Calculations on Ni3RuSi4 (space group Pm) ((001) in-plane biaxial strain of -0.5%) with r2SCAN yield a density of states within about 0.2 eV of the Fermi level of 0.207 states/eV per atom.
With LDA, we obtain for Ge2SbGaTe5 (space group P3m1) (-1.5% biaxial strain in the (0001) plane) a density of states within about 0.2 eV of the Fermi level of 0.322 states/eV per atom.
Calculations on NbN (niobium(III) nitride) (space group Fm-3m) with LDA (remark: doubtful: the cell's symmetry or starting geometry may have kept it from a lower structure) yield a density of states within about 0.2 eV of the Fermi level of 0.477 states/eV per atom, a mean Fermi velocity of 8.622 10⁵ m/s, a shear modulus (Hill average) of 145.4 GPa, a Young's modulus (Hill average) of 381.7 GPa, an elastic constant C11 of 736.2 GPa and an elastic constant C12 of 141.3 GPa. In the lab, NbN (Fm-3m) shows a shear modulus of 165 GPa (Voigt average of elastic constants measured by neutron scattering), a Young's modulus of 360 GPa (cubic, 298 K), a C11 of 608 GPa (295 K, neutron scattering) and a C12 of 134 GPa (295 K, neutron scattering).
Calculations on Hf4N3 (space group I4/mmm) (+1% biaxial strain in the (001) plane, other dimensions held) with PBEsol yield a density of states within about 0.2 eV of the Fermi level of 0.446 states/eV per atom, an energy relative to the unstrained cell of 4.647 meV/atom and a mean in-plane stress, positive in tension of 5.551 GPa.
Calculations on RuNbPb2O6 (space group P4/mmm) (-2.25% equibiaxial strain in (001), other strain components zero) with PBE yield a density of states within about 0.2 eV of the Fermi level of 0.263 states/eV per atom, a spin polarisation near the Fermi level of -42.75 %, a largest spin moment on one atom of 0.812 μB, an energy relative to the unstrained cell of 19.94 meV/atom and a mean in-plane stress, positive in tension of -10.94 GPa.
With r2SCAN, we obtain for PtNi3Pb2Si2 (space group Pm) (on the lattice of PtNi3Ge2Si2) a density of states within about 0.2 eV of the Fermi level of 0.255 states/eV per atom.
With PBE, we obtain for Pb2Mg2SeTe3 (space group Pmmm) a density of states within about 0.2 eV of the Fermi level of 0.069 states/eV per atom.
With TPSS, we obtain for Zr2W3Si4 (space group C2/m) a density of states within about 0.2 eV of the Fermi level of 0.555 states/eV per atom.
Calculations on WVS2Se2 (space group P-6m2) (at a pressure of 2 GPa) with r2SCAN+rVV10 yield a density of states within about 0.2 eV of the Fermi level of 0.072 states/eV per atom, a spin polarisation near the Fermi level of -44.67 % and a largest spin moment on one atom of 1.022 μB.
Calculations on NbHfC2 (space group P4/mmm) with r2SCAN yield a density of states within about 0.2 eV of the Fermi level of 0.281 states/eV per atom and a mean Fermi velocity of 7.554 10⁵ m/s.
Calculations on LaFeO3 (lanthanum iron oxide) (space group R-3c) (at a pressure of 12 GPa) with WC yield a density of states within about 0.2 eV of the Fermi level of 0.536 states/eV per atom, a spin polarisation near the Fermi level of -67.70 % and a largest spin moment on one atom of 2.248 μB. In experiments on LaFeO3 (orthorhombic perovskite, Pnma) at ambient pressure, the ordered moment is 4.6 μB (for Fe).
With PBEsol, we obtain for AlCuHf2 (space group P3m1) (lattice fixed to that of Ti2CuAl) a density of states within about 0.2 eV of the Fermi level of 0.611 states/eV per atom and a mean Fermi velocity of 2.969 10⁵ m/s.
With PBE, we obtain for an ultrathin sheet of NbTe2 (niobium(IV) telluride) a density of states within about 0.2 eV of the Fermi level of 1.033 states/eV per atom and a mean in-plane Young's modulus of the sheet of 53.57 N/m.
With LDA, we obtain for CuFeI4 (space group Cm) (-3% biaxial strain in the (001) plane) a density of states within about 0.2 eV of the Fermi level of 1.122 states/eV per atom, a spin polarisation near the Fermi level of -34.32 % and a largest spin moment on one atom of 3.208 μB.
Calculations on HfZrN2 (space group C2/m) (+1.5% uniaxial strain along [001]) with PBE yield a density of states within about 0.2 eV of the Fermi level of 0.255 states/eV per atom, an energy relative to the unstrained cell of 3.545 meV/atom and a uniaxial stress, positive in tension of 6.331 GPa.
With revTPSS, we obtain for SnGe2Si5 (space group P3m1) (+0.8% biaxial strain in the (0001) plane) a density of states within about 0.2 eV of the Fermi level of 0.125 states/eV per atom, an energy relative to the unstrained cell of -0.727 meV/atom and a mean in-plane stress, positive in tension of 1.412 GPa.
With LDA, we obtain for Pd2Si (dipalladium silicide) (space group P63/mmc) a density of states within about 0.2 eV of the Fermi level of 0.443 states/eV per atom.
With LDA (VWN), we obtain for AuNiB (space group Pmn21) a density of states within about 0.2 eV of the Fermi level of 0.192 states/eV per atom.
With PBE, we obtain for TiYSi (space group P4/nmm) a density of states within about 0.2 eV of the Fermi level of 0.939 states/eV per atom, a spin polarisation near the Fermi level of -10.32 % and a largest spin moment on one atom of 0.237 μB.
Calculations on Al2NiRu (space group P4/mmm) with r2SCAN yield a density of states within about 0.2 eV of the Fermi level of 0.335 states/eV per atom and a mean Fermi velocity of 5.493 10⁵ m/s.
Calculations on alpha-dititanium trioxide with LAK (remark: doubtful) yield a density of states within about 0.2 eV of the Fermi level of 0.332 states/eV per atom.
Calculations on Ga2AuFe (space group P4/mmm) with PBE yield a density of states within about 0.2 eV of the Fermi level of 0.474 states/eV per atom and a mean Fermi velocity of 4.109 10⁵ m/s.
With PBEsol, we obtain for VS2 (space group P-3m1) a density of states within about 0.2 eV of the Fermi level of 0.674 states/eV per atom and a mean Fermi velocity of 3.482 10⁵ m/s.
Calculations on BP (boron monophosphide) (space group P-6m2) with GFN1-xTB (tight binding) yield a density of states within about 0.2 eV of the Fermi level of 0.416 states/eV per atom, a mean Fermi velocity of 10.36 10⁵ m/s and an energy relative to the wurtzite structure of 1141 meV/atom.
With optB88-vdW, we obtain for MoHfN2 (space group P-3m1) a density of states within about 0.2 eV of the Fermi level of 0.317 states/eV per atom.
Calculations on NbCaO2S (space group P4/mmm) with PBE yield a density of states within about 0.2 eV of the Fermi level of 0.270 states/eV per atom, a shear modulus (Hill average) of 55.55 GPa, a Young's modulus (Hill average) of 145.5 GPa, an elastic constant C11 of 342.9 GPa, an elastic constant C12 of 93.00 GPa and an elastic constant C13 of 39.83 GPa.
Calculations on CSi3 (space group P3m1) with PBEsol yield a density of states within about 0.2 eV of the Fermi level of 0.240 states/eV per atom and a mean Fermi velocity of 5.536 10⁵ m/s.
With PBE, we obtain for CoMoGe (space group P-62m) a density of states within about 0.2 eV of the Fermi level of 0.921 states/eV per atom, a spin polarisation near the Fermi level of -19.09 % and a largest spin moment on one atom of 0.839 μB.
Calculations on W3Ge2Si4 (space group Fmm2) ((010) in-plane biaxial strain of -0.8%) with PBEsol (remark: doubtful) yield a density of states within about 0.2 eV of the Fermi level of 0.113 states/eV per atom.
With PBE, we obtain for SnGe5Si2 (space group Cm) a density of states within about 0.2 eV of the Fermi level of 0.018 states/eV per atom.
Calculations on NiRuGeSi (space group Pm) with PBE yield a density of states within about 0.2 eV of the Fermi level of 0.404 states/eV per atom.
Calculations on TaN (tantalum(III) nitride) (space group P63/mmc) with LDA+SOC yield a density of states within about 0.2 eV of the Fermi level of 0.172 states/eV per atom.